First-principles data

[DFT-PBEsol] cubic LaAlO3 [Pm-3m]: crystal density = 6.622 g cm⁻³, ⟨d_NN⟩ = 2.042 Å, cell length a = 3.771 Å, mean Al-site bond distance (CN = 6) = 1.886 Å [expt.: a = 3.791 Å (cubic perovskite); LaAlO3 (rhombohedral perovskite, R-3c): density 6.51 g/cm³]
[DFT-HSE06] InGaP2 [P3m1], +3% biaxial strain in the (0001) plane: m_e* = 0.18 m0 [expt.: InGaP2 (alloy, F-43m): electron mass 0.092 m_e (film, optically detected cyclotron resonance)]
[r2SCAN+D3(BJ)] W4Se5Te3 [Cm], +3.6% uniaxial strain along [010]: V/N = 23.0 Å^3/atom
[DFT-PBEsol] TiCoSi [P-62m]: V/N = 12.6 Å^3/atom